Simulation summary

The (10-10) face of 4H-carborundum (slab thickness 8.0 Å, H-passivated) was studied in GLLB-SC, where its calculated minimum direct band gap equals 4.408 eV. As measured, bulk SiC (3C, F-43m) has a smallest direct gap of 6.0 eV (298 K).
The (11-20) face of w-boron nitride (8.9 Å thick) was studied in GGA-PBEsol, where its calculated minimum direct band gap equals 4.175 eV. Experimentally, BN (hexagonal layered, P63/mmc) has a smallest direct gap of 6.36 eV (film, 300 K, photocurrent excitation spectroscopy).
Within PBE0@PBE, ZnTe in F-43m is found to have a calculated minimum direct band gap of 2.661 eV. As measured, it has a band gap of 2.3 eV (300 K).
Within r2SCAN meta-GGA, ordered Ga0.8Al0.2P in Imm2 is found to have a calculated minimum direct band gap of 1.991 eV.
The (110) face of antifluorite dimagnesium plumbide (19.6 Å thick) was studied in GGA-PBE (remark: doubtful: the gap is so narrow that the bands may be crossed or inverted), where its calculated minimum direct band gap equals 0.064 eV.
Within HSE06@PBE, the (11-20) face of NaInSe2 in R-3m (7.9 Å thick) is found to have a calculated minimum direct band gap of 2.646 eV.
A sheet of Ga2TeSe in P-3m1 (1 layer) was studied in PBE+D3(BJ), where its calculated minimum direct band gap equals 1.276 eV. Measurements on GaTe0.5Se0.5 (alloy, monoclinic, C2/m) find a band gap of 1.8 eV (nanostructure, photoluminescence).
Within GGA-PBE, the (001) face of BaSiN2 in Cmce (3.8 Å thick) is found to have a calculated minimum direct band gap of 1.266 eV. Measurements on bulk BaSiN2 (Cmce) find an optical gap of 4.1 eV (roughly, at an unstated temperature).
Hg2Mg3S4Se in R3m was studied in GGA-PBEsol, where its calculated minimum direct band gap equals 0.214 eV.
The (10-10) surface of wurtzite SiGe in P63mc (16.9 Å film, hydrogen-capped) was studied in HSE06@PBE (remark: doubtful: differences from other cells or methods may come from unequal k-meshes, smearings or other settings), where its calculated minimum direct band gap equals 1.256 eV.
The (100) surface of BiCuSeO in P4/nmm (3.9 Å film) was studied in DFT-LDA, where its calculated minimum direct band gap equals 0.462 eV.
The (11-20) face of MgPbO3 in R3c (8.1 Å thick) was studied in GGA-PBEsol, where its calculated minimum direct band gap equals 0.920 eV.
Within GGA-PBEsol, the (11-20) face of SnSi2Ge3 in P3m1 (slab thickness 4.1 Å, H-passivated) is found to have a calculated minimum direct band gap of 1.983 eV.
Within PW91, 3R-MoSSe in R3m is found to have a calculated minimum direct band gap of 1.672 eV.
The (001) surface of GeSiO4 in P21/c (4.7 Å film) was studied in HSEsol, where its calculated minimum direct band gap equals 5.992 eV.
Within GGA-PBE, ordered InP0.6As0.4 in I-4m2 is found to have a calculated minimum direct band gap of 0.223 eV. In the lab, InP0.6As0.4 (alloy, F-43m) shows a band gap of 0.93 eV (film, 4 K, photoluminescence).
Within PBE0@PBE, a free-standing 2D crystal of ordered Hf0.5Zr0.5S3 in Pm (2-layer-thick film) is found to have a calculated minimum direct band gap of 2.687 eV.
Within HSE06@PBE, the (010) surface of Ga2AlAs3 in Imm2 (18.3 Å film) is found to have a calculated minimum direct band gap of 1.726 eV.
The (11-20) surface of 2H-CuGaO2 in P63/mmc (7.4 Å film) was studied in HSEsol, where its calculated minimum direct band gap equals 2.127 eV. Measurements on bulk CuGaO2 (Pna21) find a band gap of 1.47 eV (powder, diffuse reflectance absorption edge).
Within HSE06@PBE, the (11-20) face of BaCd2P2 in P-3m1 (8.9 Å thick) is found to have a calculated minimum direct band gap of 1.346 eV. In experiments on bulk BaCd2P2 (P-3m1), the band gap is 1.46 eV (powder, photoluminescence).
Li3Sb in P63/mmc was studied in DFT-LDA, where its calculated minimum direct band gap equals 1.899 eV. As measured, Li3Sb (Fm-3m) has a smallest direct gap of 3.1 eV (film, optical).
The (010) face of AlH3 (aluminium hydride) in Pnnm (11.0 Å thick) was studied in HSE06@PBE, where its calculated minimum direct band gap equals 4.067 eV. In experiments on bulk AlH3 (R-3c), the optical gap is 3.72 eV (powder, UV-vis diffuse reflectance absorption edge).
Within DFT-LDA, PbFCl in P63/mmc is found to have a calculated minimum direct band gap of 3.311 eV. Experiment gives PbFCl (P4/nmm) a band gap of 5.2 eV (single crystal, reflection spectroscopy).
chalcopyrite NaPN2 in I-42d was studied in HSE06+D3(BJ)-ATM, where its calculated minimum direct band gap equals 6.310 eV.
Within GGA-PBE, BeZnSTe in R3m is found to have a calculated minimum direct band gap of 0.907 eV.
SnPb2Mg3Se6 in C2/m was studied in r2SCAN meta-GGA, where its calculated minimum direct band gap equals 1.123 eV.
SiSSe in P3m1 was studied in HSE06 hybrid DFT, where its calculated minimum direct band gap equals 2.251 eV.
Al2BP3 in I-4m2 was studied in PBE+D3, where its calculated minimum direct band gap equals 1.024 eV.
Within GGA-PBEsol, a free-standing 2D crystal of CdI2-type germanium(II) iodide (2-layer-thick film) is found to have a calculated minimum direct band gap of 2.155 eV. Experimentally, bulk GeI2 (P-3m1) has a band gap of 2.59 eV (optical measurement).
A free-standing 2D crystal of BiTeI (bismuth tellurium iodide) in P63mc (4-layer-thick film) was studied in rVV10, where its calculated minimum direct band gap equals 0.604 eV. Experimentally, bulk BiTeI (P-3m1) has a band gap of 0.38 eV.
The (11-20) surface of KNbS2 in P63/mmc (8.5 Å film) was studied in GGA-PBE (remark: doubtful: the gap is so narrow that the bands may be crossed or inverted), where its calculated minimum direct band gap equals 0.066 eV.
The (10-10) face of Cu2InGaO4 in P-3m1 (13.6 Å thick) was studied in GGA-PBE, where its calculated minimum direct band gap equals 0.684 eV.